r²SCAN+D3(BJ) gives tetragonal ZnHfN2 (I-42d, no. 122) ((001) in-plane biaxial strain of +1.6%) an atomic volume of 13.5 A^3/atom. MS-B86bl predicts that hcp magnesium (-3.6% strain along the [11-20] axis, no transverse cell relaxation) has an electronic DOS in a window of about ±0.2 eV centered on the Fermi energy of 0.376 states/eV per atom, an average Fermi velocity of 9.191 10⁵ m/s, a directionally averaged bare plasma frequency of 7.154 eV, a direction-averaged ρλ of 10.97 10⁻¹⁶ Ω m² and a σ_uniaxial (tensile > 0) of -2.682 GPa. GFN1-xTB (tight binding) predicts that tetragonal SnGe3Si6 (I-4m2, no. 119) ([110] axis strained uniaxially by -1%) (remark: doubtful: the gap is so narrow that the bands may be crossed or inverted) has a calculated smallest valence-to-conduction band gap at the same k-point of 0.094 eV. HSE06 hybrid DFT gives Cd6MgSe3Te4 (R3m) a calculated smallest valence-to-conduction band gap at the same k-point of 1.090 eV. r2SCAN meta-GGA predicts that orthorhombic GaAlNAs (P2221, no. 17) ((010) in-plane biaxial strain of +2%) has a strain energy of 6.199 meV atom⁻¹ and an average in-plane stress (tensile positive) of 3.117 GPa. PET-MAD-S 1.6 (machine-learned potential) gives zinc-blende ZnS ([001] axis strained uniaxially by +2%) an atomic volume of 19.7 A^3/atom. Measurements on unstrained ZnS (F-43m) find a volume of 20.51 Å³/atom (diffraction). PBEsol+DMFT gives hexagonal TiNiAs (P63/mmc, no. 194) a largest long-lived d-shell local moment in the paramagnetic state of 0.176 μ_B, a largest equal-time local magnetic moment of any d shell of 1.640 μ_B and a mass enhancement m*/m of 1.258. BEEF-vdW predicts that tetragonal Ta7NbMo4 (I4/mmm, no. 139) has an electronic DOS in a window of about ±0.4 eV centered on the Fermi energy of 0.979 states/eV per atom and an energy of mixing ΔE_mix (reference states: Ta2Mo and Nb2Mo, both in space group P4/mmm) of 4.685 meV atom⁻¹. r2SCAN meta-GGA gives hexagonal Ca2AgCuAs2 (P-6m2, no. 187) a lowest optical-branch frequency at the BZ center (negative for an imaginary mode) of 23.22 cm-1. HSE06 hybrid DFT predicts that theta-Ni2Si (P63/mmc) has a lowest optical-branch frequency at the BZ center (negative for an imaginary mode) of 129.1 cm-1. DFT (PBEsol) gives La2Ag4ZnIn3 (Amm2) (remark: doubtful: the cell and its end members may not have kept one structure) an energy of mixing ΔE_mix (reference states: LaAg2Zn2 and LaAg2In2, both in space group I4/mmm) of -0.094 meV atom⁻¹. r2SCAN meta-GGA predicts that tetragonal ZnInGaSe4 (I-4, no. 82) (remark: without LO-TO splitting) has a top zone-centre optical mode of 258 cm-1. r²SCAN+D3(BJ) predicts that rhombohedral MgGa2HfO6 (R3, no. 146) has a calculated electronic band gap of 4.50 eV. PET-OMat-S (machine-learned potential) predicts that InGa3P2Sb2 (P3m1) has a lowest optical-branch frequency at the BZ center (negative for an imaginary mode) of 35.04 cm-1. PET-MAD-S 1.6 (machine-learned potential) gives tetragonal AgGa2AsTe2 (I-4m2, no. 119) a VRH shear modulus G of 21.93 GPa, a VRH-averaged elastic modulus E of 57.42 GPa, an elastic stiffness c11 of 85.82 GPa, an elastic stiffness c12 of 21.72 GPa, an elastic stiffness c13 of 39.65 GPa and an elastic stiffness c33 of 79.01 GPa. MGGAC predicts that triclinic SnC2N2Se2 (P-1, no. 2) has a conduction-band effective mass of 1.17 m0. HISS+SOC gives trigonal Y3AsTe2 (P-3m1, no. 164) ((0001) in-plane biaxial strain of +1.5%) an electronic DOS in a window of about ±0.2 eV centered on the Fermi energy of 0.381 states/eV per atom, a strain energy of 4.190 meV atom⁻¹ and an average in-plane stress (tensile positive) of 1.596 GPa. DFT (PBEsol) predicts that Nb2As (I4/mmm) has a lowest optical-branch frequency at the BZ center (negative for an imaginary mode) of 92.86 cm-1. SevenNet-0+D3(BJ) (machine-learned potential) gives orthorhombic BeHg3S2Se2 (Fmm2, no. 42) ((001) in-plane biaxial strain of +2%) a strain energy of 2.711 meV atom⁻¹ and an average in-plane stress (tensile positive) of 0.880 GPa. PET-MAD-S 1.6 (machine-learned potential) gives monoclinic Ta10MoW (C2/m, no. 12) (remark: without LO-TO splitting) a top zone-centre optical mode of 184 cm-1. HSE12s predicts that FeNi2HgN (P4/mmm) (remark: doubtful) has a largest atomic spin magnetic moment of 3.292 μ_B. r2SCAN meta-GGA predicts that tetragonal Rh2NiSb (I4/mmm, no. 139) (remark: without LO-TO splitting) has a top zone-centre optical mode of 224 cm-1. DFT-LDA predicts that hexagonal HfZrN2 (P63/mmc, no. 194) has an electronic DOS in a window of about ±0.2 eV centered on the Fermi energy of 0.100 states/eV per atom. PET-OMat-S (machine-learned potential) gives BaCuGa2 (R-3m) a lowest optical-branch frequency at the BZ center (negative for an imaginary mode) of 66.01 cm-1.